Q: What does vdW-DF-cx give for Co2LaN2Sr [P-4m2]?
A: The density of electronic states g(E) within roughly 0.2 eV on either side of the Fermi level is 0.572 states/eV per atom.

Q: What does hybrid DFT (HSE06) give for CLa4S2 [Cmmm]?
A: The density of electronic states g(E) within roughly 0.2 eV on either side of the Fermi level is 0.542 states/eV per atom.

Task: estimate the rev-vdW-DF2 result for Cd3Sb2 [P-3m1].
Answer: density of electronic states g(E) within roughly 0.2 eV on either side of the Fermi level 0.351 states/eV per atom

Q: What does DFT (r2SCAN) give for Ta [Im-3m] (-0.5% biaxial strain in the (111) plane)?
A: The density of electronic states g(E) within roughly 0.2 eV on either side of the Fermi level is 1.275 states/eV per atom, the average electron speed at the Fermi level is 6.148 10⁵ m/s, the direction-averaged Drude plasma frequency is 8.878 eV, the free-carrier plasma energy in the ab plane is 8.879 eV, the c-axis Drude plasma frequency is 8.875 eV and the direction-averaged resistivity scaling figure of merit (ρ_0λ) is 4.320 10⁻¹⁶ Ω m².
As measured, unstrained Ta (Im-3m) has a plasma energy of 7.2 eV (295 K, Drude fit) and a plasma energy of 6.2 eV.

Task: estimate the hybrid DFT (HSE06) result for Al4As3GaN2 [R3m] (+1.5% (0001) biaxial strain, out-of-plane dimension fixed).
Answer: density of electronic states g(E) within roughly 0.2 eV on either side of the Fermi level 0.026 states/eV per atom, ΔE vs. the undeformed cell 5.276 meV atom⁻¹ and direction-averaged in-plane stress σ_ip (positive for tension) 3.128 GPa

Q: What does DFT (PBEsol) give for IrLaSb [P63/mmc]?
A: The density of electronic states g(E) within roughly 0.2 eV on either side of the Fermi level is 0.946 states/eV per atom, the arithmetic mean of the Voigt and Reuss shear moduli is 17.41 GPa, the polycrystalline Young's modulus (Hill) is 49.31 GPa, the c11 is 174.9 GPa, the c12 is 164.7 GPa and the c13 is 73.31 GPa.

Task: estimate the DFT (r2SCAN) result for GeOSc2 [P63/mmc].
Answer: density of electronic states g(E) within roughly 0.2 eV on either side of the Fermi level 0.481 states/eV per atom

Task: estimate the hybrid DFT (HSE06) result for As4BeCuGe2 [I-42m].
Answer: density of electronic states g(E) within roughly 0.2 eV on either side of the Fermi level 0.324 states/eV per atom

Q: What does DFT (r2SCAN) give for Ba2InSr [P4/mmm]?
A: The density of electronic states g(E) within roughly 0.2 eV on either side of the Fermi level is 0.841 states/eV per atom, the average electron speed at the Fermi level is 3.054 10⁵ m/s, the direction-averaged Drude plasma frequency is 2.566 eV, the free-carrier plasma energy in the ab plane is 2.790 eV, the c-axis Drude plasma frequency is 2.045 eV and the direction-averaged resistivity scaling figure of merit (ρ_0λ) is 32.31 10⁻¹⁶ Ω m².

Q: What does OFR2 give for Rh2Sb [Fm-3m]?
A: The density of electronic states g(E) within roughly 0.2 eV on either side of the Fermi level is 0.410 states/eV per atom and the average electron speed at the Fermi level is 7.204 10⁵ m/s.

Task: estimate the DFT (PBEsol) result for Cu4RhW [F-43m].
Answer: density of electronic states g(E) within roughly 0.2 eV on either side of the Fermi level 0.626 states/eV per atom, arithmetic mean of the Voigt and Reuss shear moduli 99.17 GPa, polycrystalline Young's modulus (Hill) 260.8 GPa, c11 379.8 GPa, c12 162.5 GPa and c44 93.30 GPa

Task: estimate the hybrid DFT (HSE06) result for CoPrSi [P4/nmm].
Answer: density of electronic states g(E) within roughly 0.2 eV on either side of the Fermi level 0.310 states/eV per atom, spin polarization near the Fermi level 21.34 % and largest local spin magnetic moment μ_spin 1.910 μ_B

Q: What does DFT (r2SCAN) give for AuGeTe4 [C2/m] (-2.4% biaxial strain in the (010) plane)?
A: The density of electronic states g(E) within roughly 0.2 eV on either side of the Fermi level is 0.510 states/eV per atom, the ΔE vs. the undeformed cell is 7.402 meV atom⁻¹ and the direction-averaged in-plane stress σ_ip (positive for tension) is -1.935 GPa.

Q: What does DFT (LDA) give for AgCIrY2 [P4/mmm]?
A: The density of electronic states g(E) within roughly 0.2 eV on either side of the Fermi level is 0.317 states/eV per atom.

Q: What does DFT (r2SCAN) give for BaCaZn [I4mm]?
A: The density of electronic states g(E) within roughly 0.2 eV on either side of the Fermi level is 0.931 states/eV per atom, the average electron speed at the Fermi level is 3.754 10⁵ m/s, the direction-averaged Drude plasma frequency is 3.469 eV, the free-carrier plasma energy in the ab plane is 3.482 eV, the c-axis Drude plasma frequency is 3.441 eV and the direction-averaged resistivity scaling figure of merit (ρ_0λ) is 17.89 10⁻¹⁶ Ω m².

Q: What does PBEsol+SOC give for GaMg2Ru [Imm2]?
A: The density of electronic states g(E) within roughly 0.2 eV on either side of the Fermi level is 0.261 states/eV per atom and the average electron speed at the Fermi level is 5.065 10⁵ m/s.